Computed values

Compound & Symmetry & Case & Method & Result & measured \\
\hline
LiF·2H2O & I-42d & - & G0W0 from r2SCAN, before the exciton & calculated band gap by G0W0, before the exciton 10.87 eV & - \\
EuNbB$_4$ & P6/mmm & - & DFT-r2SCAN & bulk modulus 197 GPa & - \\
ScNbGe & P4/nmm & - & DFT-r2SCAN & volume 19.0 Å³ per atom & - \\
2H-LiNbSe2 & P63/mmc & - & optB86b-vdW & volume 18.0 Å³ per atom & - \\
β-cobalt pyroarsenate & - & double counting: following, kelvin: 600 & PBEsol+DMFT at 600 K, paramagnetic & gap of the paramagnet by DMFT 3.0 eV; paramagnet's largest lasting local moment along one axis by DMFT 2.9 μB; largest instantaneous local moment along one axis by DMFT 2.93 μB & - \\
BaZn2F6 & P63/mcm & - & DFT-r2SCAN & energy of formation -3.12 eV per atom & - \\
HfCo$_3$ & P$\bar{4}$m2 & - & DFT-r2SCAN & volume 13.1 Å³ per atom & - \\
LiBe$_2$O$_2$F & Cmc2$_1$ & - & DFT-HSE06 & net moment 0.00 μB per atom & - \\
BaLu$_2$S$_4$ & Amm2 & - & r2SCAN+rVV10 & net moment 0.00 μB per atom & - \\
Y₂ThURu₄ & I4̄2m, #121 & - & DFT-PBE & density 10.72 g/cm³; energy above competing phases 83 meV/atom; cohesive energy 6.27 eV/atom; states at Fermi level 0.88 per eV per atom & - \\
K$_2$SiP$_2$ & Ibam & - & DFT-r2SCAN & net moment 0.00 μB per atom & - \\
(Cl$_3$)(AsF$_6$) & P2/c & - & r2SCAN+rVV10 & energy of formation -1.55 eV per atom & - \\
HoThAsS & P4/mmm & - & DFT-r2SCAN & energy of formation -1.91 eV per atom & - \\
Ag$_3$AsCl$_6$ & P2$_1$/m & - & DFT-r2SCAN & volume 25.4 Å³ per atom & - \\
LiCaAgC4 & Cm & - & DFT-r2SCAN & volume 14.3 Å³ per atom & - \\
TiOS & Pmmn & - & DFT-PBE & calculated band gap 1.43 eV & - \\
Ba$_2$ZnN$_2$ & I4/mmm & - & DFT-PBE & volume 22.9 Å³ per atom & volume 22.51 Å³/atom (diffraction) \\
rubidium lead fluoride (RbPbF$_3$) & I4/mcm & - & HSEsol & calculated least direct gap 4.27 eV; density 5.65 g/cm³; energy above competing phases 28 meV/atom & - \\
gamma-calcium sulfate & P6$_2$22 & - & DFT-r2SCAN & volume 14.8 Å³ per atom & volume 14.72 Å³/atom (diffraction) \\
BeAl$_2$SeS$_3$ & Imm2 & - & DFT-PBE & volume 17.4 Å³ per atom & - \\
W2Te3S & Pm & - & r2SCAN+rVV10 & net moment 0.00 μB per atom & - \\
Ba$_2$MnPtO$_6$ & P$\bar{6}$m2 & - & r2SCAN+U & density 7.11 g/cm³; energy above competing phases 19 meV/atom & - \\
Na$_2$SrP$_2$ & I4/mmm & - & DFT-HSE06 & energy of formation -0.64 eV per atom & - \\
AuNbSe$_2$ & P6$_3$/mmc & - & DFT-r2SCAN & energy of formation -0.69 eV per atom & - \\
ABW-type RbAlSiO$_4$ & - & - & PBE0 & calculated least direct gap 6.92 eV; density 3.12 g/cm³; energy above competing phases -48 meV/atom & density 3.14 g/cm³ \\
ScTi2B6 & P6/mmm & - & DFT-PBE & net moment 0.00 μB per atom & - \\
CaGeN$_2$ & I$\bar{4}$2d & - & r2SCAN+rVV10 & energy of formation -0.87 eV per atom & - \\
Cs$_6$Po$_2$BrCl & P4mm & - & r2SCAN+rVV10 & calculated least direct gap 1.97 eV & - \\
HoAu$_7$ & Fm$\bar{3}$m & - & vdW-DF3-opt2 & volume 18.4 Å³ per atom & - \\
Cs$_3$Sn$_3$Bi & R3c & - & r2SCAN with spin-orbit coupling & spin splitting at the valence edge in r2SCAN 0.000 meV; Rashba coefficient of the valence edge in r2SCAN 0.13 eV Å; spin splitting at the conduction edge in r2SCAN 12 meV; Rashba coefficient of the conduction edge in r2SCAN 0.09 eV Å; valley splitting of the valence edge in r2SCAN 0.000 meV & - \\
Pb$_2$(BF$_4$)F$_3$ & Fdd2 & - & DFT-PBE & calculated least direct gap 5.29 eV & - \\
Sr$_2$CaAlO$_4$F & Fmmm & - & DFT-HSE06 & energy of formation -3.18 eV per atom & - \\